Calculated properties

Within OFR2, NaO3 (space group P2_1) (-1% [001] uniaxial strain) is found to have an electronic DOS in a window of about ±0.2 eV centered on the Fermi energy of 1.150 states/eV per atom.
ordered Rb0.6K0.4I (space group Immm) was studied in DFT-HSE06, where its theoretical band-gap energy equals 4.17 eV.
MgCuSi (space group P4/nmm) was studied in M06-SX, where its theoretical band-gap energy equals 0.00 eV.
Cs3Ag2Br (space group P4/mmm) was studied in SevenNet-l3i5 (machine-learned potential), where its compression modulus equals 12 GPa.
Within DFT-HSE06, Ca2HgNP (space group P4/mmm) is found to have a C33 of 157.6 GPa, a C44 of 41.73 GPa, a Voigt-Reuss-Hill Poisson ratio ν_VRH of 0.238, a longitudinal wave velocity of the polycrystalline aggregate of 4.995 km/s, a polycrystalline shear wave velocity of 2.929 km/s and a θ_D^el of 357.2 K.
MnCo2Pt (space group P4/mmm) was studied in DFT-r2SCAN, where its formation enthalpy equals -0.23 eV atom⁻¹.
Ca4PAsO (space group I4mm) was studied in mBEEF, where its theoretical band-gap energy equals 1.90 eV.
Within N12-SX, Mg3ZnO4 (space group Pm-3m) (+2% biaxial strain in the (001) plane) is found to have a theoretical band-gap energy of 3.92 eV.
Within DFT-r2SCAN, MgCd2Zn3O6 (space group P3m1) is found to have a theoretical band-gap energy of 0.49 eV.
wurtzite LaN was studied in optB88-vdW, where its atomic volume equals 21.8 Å³ per atom. When LaN (Fm-3m) is measured, the volume is 18.62 Å³/atom (diffraction).
Within vdW-DF-cx, Y6Zn4InGa (space group C2/m) is found to have an electronic DOS in a window of about ±0.4 eV centered on the Fermi energy of 0.781 states/eV per atom.
Within DFT-r2SCAN, Ba2LaLuPd4P4 (space group C2/m) is found to have an atomic volume of 21.9 Å³ per atom.
WRu (space group Pm-3m) was studied in v2-sregTM (remark: doubtful), where its total magnetic moment per atom equals 0.48 μB per atom.
B2Se2ClF (space group Amm2) was studied in DFT-PBEsol, where its hole effective mass (harmonic mean over directions) equals 0.776 m₀.
Within GW (G0W0@HSE06), Y2In2GaN5 (space group R-3m) (ε_biax = -2.25% in the (10-10) plane, all other strains zero) is found to have a theoretical band-gap energy of 2.62 eV.
TiRu2P2 (space group I4/mmm) was studied in DFT-PBEsol, where its electronic DOS in a window of about ±0.2 eV centered on the Fermi energy equals 0.525 states/eV per atom, its Hill-averaged shear modulus G_H equals 72.64 GPa, its Young's modulus (Voigt–Reuss–Hill average) equals 196.9 GPa, its C11 equals 376.8 GPa, its C12 equals 148.5 GPa and its C13 equals 149.0 GPa.